Simulation summary

DFT-r2SCAN gives Sc₄Pt₃PdO₁₄ (C2/m) a ΔHf of -2.04 eV/atom.

DFT-r2SCAN predicts that Pt₄Zn₅Mg₃O₁₆ (Cmm2) has a V/N of 11.1 Å3/atom.

DFT-r2SCAN predicts that V₄RbO₁₀ (P2₁/m) has a density of 2.97 g/cm^3, a formation energy with respect to competing phases of 14 meV/atom and a crystal binding energy relative to isolated atoms of 5.73 eV/atom.

DFT-r2SCAN predicts that the (0 0 1) surface of Al₄Sr₁₀Si₆O (Immm) (remark: on (001), C next to Sr, H to Si) has a r²SCAN co-adsorption energy of adjacent CH₄ fragments of 0.55 eV.

r2SCAN+rVV10 gives the (0001) surface of Ga₃GeTe₂ (R3m) a surface energy σ of 0.15 J/m².

G0W0 with spin-orbit coupling predicts that CaRb₂CsH₅ (Immm) has a computed band-gap energy of 5.68 eV.

DFT-r2SCAN predicts that Co₂NaSi₄ (R3̄m) has a modulus of rigidity of 28 GPa and a Young's modulus of 73 GPa.

r2SCAN+U+rVV10 gives FeBi₃O₇ (P2₁) an incompressibility of 112 GPa.

DFT-HSE06 predicts that V3(PO4)2 (R-3m) has a computed band-gap energy of 3.74 eV.

DFT-r2SCAN predicts that Ni₂Co (P6₃/mmc) has an incompressibility of 220 GPa.

DFT-r2SCAN gives Ni₂Zr₂H₅ (Amm2) an incompressibility of 158 GPa.

DFT-r2SCAN predicts that Hf₃CO₄ (R3̄m) has a V/N of 11.3 Å3/atom.

HSE06, as a correction to r2SCAN+rVV10 predicts that the (1 0 0) surface of Al₂GaCsAs₂Te₂ (I4̄m2) has an ionisation energy calculated with HSE06 of 4.60 eV and an electron affinity (EA) from the HSE06 hybrid functional of 2.87 eV.

r2SCAN+U predicts that VAl₂O₄ (Pnma) has a modulus of rigidity of 90 GPa and a Young's modulus of 228 GPa.

DFT-PBEsol gives Al₂₀GaV₂ (Fd3̄m) (compare: mixture) a GGA-PBEsol atomic volume of 16.20 Å3/atom and an E_form at the PBEsol level of -0.087 eV/atom.

r2SCAN+U predicts that a neutral vacant oxygen site (Va(O)) in Al₆Co₂BeO₁₂ (R3̄m) (O-rich growth conditions) has an E_f of 6.44 eV.

r2SCANh gives Ti₇HfRb₃₂O₃₂ (P1) a density of 4.04 g/cm^3 and a formation energy with respect to competing phases of 1 meV/atom.

DFT-r2SCAN gives Y₁₁NaC₆ (P3m1) a V/N of 23.4 Å3/atom.

DFT-r2SCAN gives SnNi₂Mg (Fm3̄m) an incompressibility of 130 GPa.

DFT-r2SCAN predicts that Nb₉Cr₃S₁₆ (P2₁) (remark: the magnetic order is undecided) has a largest site-resolved magnetic moment of 3.36 μB, a μ_0M_s of 0.00 T and an E(lowest non-FM order) − E(FM) of -30 meV per magnetic atom.

DFT-r2SCAN gives the (2 3 1) surface of Ir₄Fe (I4/m) an E_vac − EF of 4.96 eV.

DFT-r2SCAN gives the (1 1 1) surface of SnHoGe (Cmcm) a surface energy σ of 0.87 J/m².

DFT-r2SCAN predicts that AlTi₂Hf (I4/mmm) has a V/N of 17.9 Å3/atom.

r2SCAN+rVV10 predicts that K4Ti9Sb6Te6 (R-3m) has an exfoliation energy (E_exf) of 34.7 meV/Å² and an exfoliation energy E_exf (dispersion term omitted) of 28.2 meV/Å².

r2SCAN+U ΔSCF, scaled to measurement gives Ca₂BN₂H (Pnma) an estimated energy of the first Ce³⁺ 4f–5d absorption band of 2.25 eV.

DFT-r2SCAN gives Al₂TaLi (P4/mmm) an incompressibility of 98 GPa.

a Pourbaix diagram (r2SCAN, with tabulated energies of ions and oxides) gives WRe4C3 (P-6m2) (pH: 0) a thermodynamic driving force for aqueous decomposition at pH 0 and a potential of 0.3 V of 0.52 eV/atom, a dissolved plus gaseous atom fraction on an O- and H-free basis (pH = 0, E = 0.3 V) of 38 % and a V(O-containing solid products)/V(parent) at pH 0, E = 0.3 V of 2.0.

DFT-r2SCAN predicts that Ga₂₀Zn₄Nb₈H (Pmm2) (NSP calculation) has a density of 7.93 g/cm^3, a crystal binding energy relative to isolated atoms of 3.84 eV/atom and a total DOS at the Fermi energy of 0.226 per eV per atom.

DFT-r2SCAN gives the (010) surface of La2Ni2Ga (Immm) (no spin) a surface energy σ of 0.96 J/m².

DFT-r2SCAN gives an interstitial copper atom (Cuᵢ) in ZrPbO₄ (P2/c) an Eb of one added Cu atom of -1.13 eV, a volume change on inserting one Cu atom of 23.6 Å^3 and a net cell magnetic moment change ΔM for one added Cu atom of 1 μB.

DFT-r2SCAN gives the (0 2 1) surface of ThYSi₂ (Cmcm) a r2SCAN energy change on adsorption of N₂ without dissociation of -1.27 eV.

derived from a search for surface states (r2SCAN) predicts that BaSn(BO3)2 (R-3) has a fraction of the bulk semilocal band gap retained at the surface of 75 %.